DFT results

compound; space group; system; lab value; method; remark; calculated energy band gap [eV]
monoclinic Pb₄Sr₂Te₃Se₃; C2/m, monoclinic; -; -; GLLB-SC; -; 2.01
cubic PtSbSe(0 0 1) slab; P2₁3, cubic; thickness t = 9.5 Å; -; PBEsol; -; 0.00
monoclinic Au₂Ni₄Si₇(0 0 1) slab; C2/m, monoclinic; thickness t = 14.9 Å; -; PBEsol; -; 0.00
K2SiH6; P-3m1; (11-20) surface, 10.6 Å film; -; HSE06; -; 2.42
MgNaRbO₂; -; film, in (001) orientation,, approximately 9 Å thick, indexed in the unit cell of the ordered structure; -; PBEsol; -; 1.72
CoIn2; -; (101) film, about 8 Å thick, with Ni for the outermost Co; -; r²SCAN; -; 0.00
tetragonal Zn₅Au₂Co(1 0 0) slab; I4/mmm, tetragonal; thickness t = 3.9 Å; -; HSE06; -; 0.00
LaVO4; P4/nbm; -; LaVO4 (monoclinic monazite, P21/c): band gap = 3.4 eV (powder, 300 K, diffuse reflectance); HISS; -; 4.84
NiAu5; C2/m; (100) surface, 17.5 Å film; -; HSEsol; -; 0.00
orthorhombic SnCuNb; Pnma, orthorhombic; -; -; HSE06; -; 0.00
monoclinic InCdCsP₂(1 0 0) slab; C2/m, monoclinic; thickness t = 13.7 Å; -; HSE06; -; 1.38
orthorhombic Al₄Ga₂La(1 0 0) slab; Cmmm, orthorhombic; thickness t = 4.2 Å; -; TM; -; 0.00
cubic CaF₂; -; -; band gap = 12.1 eV (bulk); HISS; -; 10.50
trigonal ScRbGeBr₆(11-20) slab; P312, trigonal; thickness t = 10.5 Å; -; sX-LDA; -; 3.60
tetragonal InIr₂Zr(1 0 0) slab; I4/mmm, tetragonal; thickness t = 8.6 Å; -; v2-sregTM; -; 0.00
tetragonal GaInPd₂Ca(1 0 0) slab; P4/nmm, tetragonal; thickness t = 4.3 Å; -; HSEsol; -; 0.00
orthorhombic AlCoMnB₂(0 1 0) slab; Amm2, orthorhombic; thickness t = 5.8 Å; -; PBEsol; -; 0.00
orthorhombic Ni₃Pd₂GeSi₃(0 1 0) slab; Amm2, orthorhombic; thickness t = 21.5 Å; -; r²SCAN; -; 0.00
Pd6Zn2B; -; (111) film, about 9 Å thick (on the ordered crystal's own axes); -; PBEsol; -; 0.00
orthorhombic GaAsO₄(1 1 0) slab; C222₁, orthorhombic; thickness t = 5.0 Å; -; HSE12s; -; 5.87
orthorhombic Ba₃SiO(0 0 1) slab; Pnma, orthorhombic; thickness t = 14.8 Å; bulk Ba3SiO (orthorhombic inverse perovskite, Pnma): band gap = 0.62 eV (ceramic, 300 K, diffuse reflectance); PBEsol; -; 0.24
triclinic Ta₂CuO₆(1 0 0) slab; P-1, triclinic; thickness t = 10.9 Å; bulk Ta2CuO6 (phase not stated): band gap = 2.4 eV; r²SCAN; not the ground state; 1.16
TiGe2; -; (0001) film, about 11 Å thick, with Hf for the outermost Ti; -; HSE06; -; 0.00
monoclinic Ni₆Co₃Mn; P2₁/m, monoclinic; -; -; HSE06; -; 0.00
tetragonal AlTi₅Sb₂; I4/mcm, tetragonal; -; -; PBEsol; -; 0.00
monoclinic Al₂InAs₃; Cm, monoclinic; -; -; DD-r2SCANH; -; 2.05
monoclinic Sr₆Te₂SeI₆; C2/m, monoclinic; -; -; HSE06+D3; -; 3.72
monoclinic SnPdS₄; P2/m, monoclinic; nanosheet, thickness 1 layer; -; LDA; -; 0.77
tetragonal Pd₂ZrLa(1 1 0) slab; P4/mmm, tetragonal; thickness t = 9.5 Å; -; r²SCAN; -; 0.00
hexagonal AuPt(10-10) slab; P6₃/mmc, hexagonal; thickness t = 12.1 Å; bulk Au0.5Pt0.5 (alloy): band gap = 0 eV (metallic, no gap); HISS; -; 0.00
monoclinic AlAuS₂(1 1 0) slab; P2/c, monoclinic; thickness t = 9.4 Å; -; r2SCAN+D4; -; 1.21
tetragonal GaAg₂BS₄(1 0 0) slab; I-4, tetragonal; thickness t = 11.0 Å; -; HISS; -; 2.54